Calculated properties

Nb<sub>2</sub>VWC<sub>3</sub> (R3m) was studied in PBEsol, where its volume per atom equals 11.4 Å³/atom.
ScAgGa (Immm) was studied in SevenNet-0 (machine-learned potential), where its volume per atom equals 18.9 Å³/atom.
Within SevenNet-0+D3(BJ) (machine-learned potential), MgOsO<sub>4</sub> (Cmmm) is found to have a volume per atom of 11.0 Å³/atom.
Within PBEsol, Ga4As3N (Pm-3m) is found to have a volume per atom of 16.7 Å³/atom.
CaS<sub>2</sub>C<sub>2</sub>O<sub>6</sub>F<sub>6</sub> (R-3) was studied in rVV10, where its volume per atom equals 15.0 Å³/atom.
Within r2SCAN, Nb4InC2Bi (P-6m2) is found to have a volume per atom of 16.3 Å³/atom.
KTlCdSnTe<sub>4</sub> (I222) was studied in HSE06, where its volume per atom equals 34.5 Å³/atom.
Within r2SCAN, ordered Mg<sub>0.25</sub>Hg<sub>0.25</sub>Zn<sub>0.5</sub>Se (Cm) is found to have a volume per atom of 25.2 Å³/atom.
Within HSE06+D3, MgAl<sub>2</sub>Se<sub>4</sub> (R-3m) is found to have a volume per atom of 24.1 Å³/atom.
Hf2Fe2IrRhIn2 (P-4m2) was studied in PET-OMat-S (machine-learned potential), where its volume per atom equals 16.2 Å³/atom.
Within r2SCAN+SOC, Ta<sub>2</sub>Ti<sub>2</sub>Cu<sub>3</sub> (P3m1) is found to have a volume per atom of 14.7 Å³/atom.
CaV<sub>2</sub>O<sub>5</sub> (Cmcm) was studied in HSE06, where its volume per atom equals 14.4 Å³/atom.
Within r2SCAN, MgNi<sub>2</sub>Te<sub>3</sub> (P6<sub>3</sub>22) is found to have a volume per atom of 20.9 Å³/atom.
In the lab, Cs2TlCl5 (Pnma) shows a volume of 32.49 Å³/atom (diffraction). Within PBEsol, Cs<sub>2</sub>TlCl<sub>5</sub> (I4mm) is found to have a volume per atom of 35.7 Å³/atom.
Within r2SCAN+rVV10, Ni<sub>3</sub>AgCu<sub>4</sub> (Pmm2) is found to have a volume per atom of 11.6 Å³/atom.
Ba<sub>2</sub>SrY<sub>3</sub>Ag<sub>3</sub>In<sub>3</sub> (Imm2) was studied in PBEsol, where its volume per atom equals 28.3 Å³/atom.
ordered AlP<sub>0.4</sub>Sb<sub>0.6</sub> (Imm2) was studied in r2SCAN, where its volume per atom equals 25.5 Å³/atom.
Within PBEsol, ScPd<sub>4</sub>Au<sub>5</sub> (P-1) is found to have a volume per atom of 16.1 Å³/atom.
Within PBEsol, SrH<sub>2</sub>PbO<sub>2</sub>Br<sub>2</sub> (Cm) is found to have a volume per atom of 18.9 Å³/atom.
Within HSE06, Au<sub>5</sub>SnAs<sub>2</sub> (Immm) is found to have a volume per atom of 19.9 Å³/atom.
Within MACE-MPA-0 (machine-learned potential), K2VBr6 (C2/m) is found to have a volume per atom of 33.9 Å³/atom.
Within r2SCAN, Ti2C (P-3m1) is found to have a volume per atom of 13.3 Å³/atom.
Sr<sub>2</sub>CaRuO<sub>6</sub> (Fm-3m) was studied in PBEsol (remark: not the ground state), where its volume per atom equals 13.5 Å³/atom.
In the lab, ZnS (16-layer polytype, P63mc) shows a volume of 19.78 Å³/atom (diffraction). Within PET-MAD-S 1.6+D3(BJ) (machine-learned potential), zinc sulfide (C222) is found to have a volume per atom of 17.4 Å³/atom.